DFT results

[SevenNet-l3i5+D3(BJ) (machine-learned potential)] ordered CoSi₀.₂₅Ge₀.₇₅ (space group R3, No. 146): K0 = 197 GPa
[SevenNet-0 (machine-learned potential)] GaBP₂ (space group P4̄m2, No. 115): K0 = 98 GPa
[PBE+D3] ordered Cs₀.₂₅Rb₀.₇₅Cl₀.₅Br₀.₅ (space group I4/mmm, No. 139): K0 = 12 GPa
[MACE-MPA-0 (machine-learned potential)] Hf8BN3O4 (space group R-3m): K0 = 214 GPa
[PET-OMAD-S+D3(BJ) (machine-learned potential)] PbSnI₆ (space group R3, No. 146): K0 = 17 GPa
[PET-OMat-S (machine-learned potential)] HfW₂CrN₂ (space group P4mm, No. 99): K0 = 289 GPa
[PET-OMat-S (machine-learned potential)] TaP (space group I41md): K0 = 206 GPa [measured: bulk modulus 225 GPa (synchrotron XRD in a diamond anvil cell)]
[rigid-ion Morse (force field)] MgZn₅O₆ (space group P31m, No. 157): K0 = 145 GPa
[SevenNet-l3i5 (machine-learned potential)] Zr2GeSiO8 (space group I-4): K0 = 215 GPa
[DFT-PBEsol] Mg₃Zn₂CdTe₆ (space group Cm, No. 8): K0 = 41 GPa
[MACE-MPA-0+D3(BJ) (machine-learned potential)] Zn4Sn4SbP7 (space group P1): K0 = 74 GPa
[PET-OMAD-S (machine-learned potential)] ordered MgH₂Mo₀.₅W₀.₅O₅ (space group P1, No. 1): K0 = 55 GPa
[PET-OMAD-S (machine-learned potential)] W₂MoGeSi₅ (space group Cm, No. 8): K0 = 206 GPa
[SevenNet-l3i5 (machine-learned potential)] ordered PbS₀.₂Se₀.₈ (space group Immm, No. 71): K0 = 47 GPa
[PBE+D3(BJ)] AsPI₆ (space group R3, No. 146): K0 = 15 GPa
[MACE-MPA-0 (machine-learned potential)] Sr₂RuPbO₆ (space group C2/m, No. 12): K0 = 109 GPa
[DFT-PBE] zinc-blende gallium(III) antimonide (space group F4̄3m, No. 216): K0 = 45 GPa [measured: bulk modulus 56 GPa (zincblende)]
[DFT-PBEsol] ordered YSc₂.₅In₀.₅N₄ (space group Cmmm, No. 65): K0 = 195 GPa
[SevenNet-0 (machine-learned potential)] Cd₁₀Hg₂SeSTe₁₀ (space group P1, No. 1): K0 = 36 GPa
[DFT-PBE] ordered Hg₀.₅Zn₀.₅S₀.₇₅Se₀.₂₅ (space group P3m1, No. 156): K0 = 56 GPa
[MACE-MPA-0 (machine-learned potential)] ordered Mg₀.₂₅Zn₀.₇₅GeO₃ (space group C2, No. 5): K0 = 65 GPa
[Stillinger-Weber (force field)] ordered ZnS₀.₆Se₀.₂Te₀.₂ (space group Imm2, No. 44): K0 = 87 GPa
[PET-OMat-S+D3(BJ) (machine-learned potential)] ordered Cs₀.₂₅K₀.₂₅Rb₀.₅I₀.₅Br₀.₅ (space group I4̄m2, No. 119): K0 = 12 GPa
[DFT-PBE] CuAu-ordered Ga2PAs (space group P-4m2): K0 = 69 GPa